DFT results

Task: estimate the r²SCAN+rVV10 result for Al2Tl4SiTe2S5 (#2).
Answer: ΔE_f -0.75 eV per atom

Task: estimate the G₀W₀@r²SCAN (with r²SCAN's spin-orbit coupling added) result for monoclinic LaTaO4 (P21/c).
Answer: theoretical lowest direct energy gap at the G0W0 level including spin–orbit interaction 5.55 eV and theoretical minimum direct gap minus fundamental gap from G0W0 with spin-orbit coupling 0.11 eV

Task: estimate the DFT (r2SCAN) result for the (10-10) facet of Ni2Zr3Si3 (#189) (NSP calculation).
Answer: surface energy 1.79 J/m^2

Q: What does r²SCAN+rVV10 give for the (101) facet of PdF4 (#43) (remark: may be polar)?
A: The surface energy is 0.56 J/m^2.

Task: estimate the DFT (r2SCAN) result for Ag3Fe2B (#164).
Answer: ΔE_f 0.12 eV per atom

Task: estimate the DFT (r2SCAN) result for the (001) surface of ZnTi2O4F2 (C2).
Answer: surface energy 0.73 J/m^2

Task: estimate the DFT (r2SCAN) result for double perovskite TaAlSr2O6.
Answer: self-trapped hole (STH) binding energy 0.22 eV and separation between the STH level and the top of the valence band 0.96 eV

Q: What does r²SCAN+rVV10 give for Cd6Cs12Te11 (#8)?
A: The volume per atom is 45.0 Å^3/atom.

Q: What does r²SCAN+rVV10 give for the (100) surface of SrH2S4 (P21)?
A: The ionisation energy I at the semilocal level is 5.06 eV and the E_vac − E_CBM (semilocal DFT) is 3.07 eV.

Q: What does DFT (r2SCAN) give for LiNiAu6 (Fm-3m)?
A: The ρ_calc is 16.16 g cm⁻³, the E_hull (compound itself excluded from the hull) is 50 meV/atom, the E_coh is 3.48 eV per atom and the DOS at the Fermi level is 0.39 per eV per atom.

Task: estimate the DFT (r2SCAN) result for Rh6FeMg4P6 (#229).
Answer: volume per atom 13.9 Å^3/atom

Task: estimate the DFT (r2SCAN) result for Ga3Ag7Mg2 (#164).
Answer: volume per atom 17.0 Å^3/atom

Task: estimate the DFT (r2SCAN) result for MgLa4Si4 (#62).
Answer: ρ_calc 4.87 g cm⁻³, E_hull (compound itself excluded from the hull) 17 meV/atom, E_coh 4.76 eV per atom and DOS at the Fermi level 0.50 per eV per atom

Task: estimate the DFT (r2SCAN) result for VLi2KS4 (#121).
Answer: magnetization M 0.00 μ_B/atom

Q: What does DFT (r2SCAN) give for M-TaDyO4 (remark: 4f moments left out)?
A: The magnetization M is 0.00 μ_B/atom.

Q: What does DFT (r2SCAN) give for AlNi3Cr8 (#12)?
A: The compression modulus is 133 GPa.

Task: estimate the r²SCAN+rVV10 result for Ta2Sr2O7 (#63).
Answer: ρ_calc 7.07 g cm⁻³, E_hull (compound itself excluded from the hull) -3 meV/atom and E_coh 7.06 eV per atom

Task: estimate the r²SCAN+rVV10 result for Be2ZnTe3 (#36).
Answer: compression modulus 58 GPa

Task: estimate the HSE06, of the electrons alone, at long wavelengths result for MgHo2GeO6 (#29).
Answer: birefringence magnitude 0.040 and RI 1.868

Task: estimate the DFT (r2SCAN) result for the (011) facet of Al2TaTi (#59).
Answer: surface energy 2.01 J/m^2

Task: estimate the r²SCAN+rVV10 result for Cd6Te5S (#156).
Answer: ΔE_f -0.54 eV per atom

Q: What does r²SCAN+U+rVV10 give for Mn9Co4O26 (#15)?
A: The magnetization M is 0.69 μ_B/atom.

Task: estimate the hybrid DFT (HSE06) result for CrLi2O4 (#227).
Answer: theoretical E_g 3.63 eV

Q: What does DFT (r2SCAN) give for Os3Mn2Si (#189)?
A: The site magnetic moment (max.) is 3.30 μB, the μ_0M_s is 0.00 T, the Fermi-level spin polarization magnitude is 0.00 % and the energy change from FM to the most stable non-FM ordering is -191 meV per magnetic atom.

Task: estimate the G₀W₀@r²SCAN result for Pb2Na2TeSe2 (#166) (start: r²SCAN).
Answer: min. E_g^dir (G0W0, r2SCAN start) 2.12 eV and r2SCAN-based G0W0 direct–fundamental gap difference 0.00 eV

Q: What does DFT (r2SCAN) give for perovskite URbO3?
A: The site magnetic moment (max.) is 0.94 μB, the μ_0M_s is 0.00 T and the energy change from FM to the most stable non-FM ordering is -15 meV per magnetic atom.
As measured, it has an ordered moment of 0.2 μB (for U, roughly, at a low temperature, by neutron diffraction, on a powder).

Task: estimate the DFT (r2SCAN) result for InAu3Pd4 (#123).
Answer: magnetization M 0.00 μ_B/atom

Task: estimate the DFT (r2SCAN) result for PtCdMgO4 (#91).
Answer: magnetization M 0.00 μ_B/atom

Q: What does HSE06+D3 give for Li2Ca5(CO3)6·2H2O (#7)?
A: The magnetization M is 0.00 μ_B/atom.

Q: What does r²SCAN+rVV10 give for Ni14Y21RbSi14Cl14 (#147)?
A: The volume per atom is 23.4 Å^3/atom.

Q: What does DFT (r2SCAN) give for ZnKP (#194)?
A: The compression modulus is 42 GPa.

Task: estimate the DFT (r2SCAN) result for Zr8In2N9 (#166).
Answer: ρ_calc 6.94 g cm⁻³, E_hull (compound itself excluded from the hull) 36 meV/atom, E_coh 6.58 eV per atom and DOS at the Fermi level 0.25 per eV per atom